DFT results

Re1 S4 W1, free-standing 2D crystal | r²SCAN | workfunction: 4.44 eV
InN (Pa-3) | HSEsol | theoretical VBM–CBM gap: 0.00 eV; vs experiment: InN (P63mc): band gap 0.7 eV (photoluminescence)
Fe3 La1 Sn2 (No. 191), +0.8% biaxial strain in the (0001) plane | GGA-PBE | lattice parameter a: 5.691 Å | c-axis length: 4.220 Å | density: 7.630 g cm⁻³ | mean NN distance: 2.776 Å | minimum first-shell distance around Sn: 2.674 Å | longest Sn–neighbour distance in the first coordination sphere: 2.674 Å
ordered Mg₀.₂₅Cd₀.₅Zn₀.₂₅O (No. 160) | LDA | theoretical smallest direct gap: 0.203 eV
Al2 B2 Ga1 N5 (No. 160), R3m order with 25% unlike pairs | LDA | theoretical VBM–CBM gap: 2.61 eV
Ge2 Ir3 La1 (No. 191), -1.5% uniaxial strain along [1-100] | GGA-PBEsol (remark: without LO-TO splitting) | highest-frequency Γ mode without LO–TO splitting: 273 cm⁻¹
Ge2 Mo1 Pd1 (No. 4) | GGA-PBEsol | density: 9.539 g cm⁻³ | mean NN distance: 2.527 Å | lattice parameter a: 4.937 Å | lattice parameter b: 4.849 Å | c-axis length: 5.058 Å | conventional-cell β: 91.88 deg
Co3 Fe4 Pd1 (No. 123) | LAK | magnetization M: 2.21 Bohr magnetons per atom
MgO (Fm-3m), -1.2% biaxial strain in the (001) plane | rigid-ion Morse (force field) | volume: 9.4 Å³ per atom; vs experiment: unstrained MgO (Fm-3m): volume 9.35 Å³/atom (300 K, diffraction)
Ni1 O2 Sr1 (No. 62), on the lattice of SrZnO2 | GGA-PBEsol | magnetization M: 0.47 Bohr magnetons per atom
As1 Bi1 Ga2 (No. 115) | optB86b-vdW | theoretical VBM–CBM gap: 0.00 eV
tantalum disulphide (TaS₂), free-standing 2D crystal, +3% biaxial strain in its plane | GGA-PBEsol | min. optical phonon freq. at Γ (imag. as negative): 201.8 cm⁻¹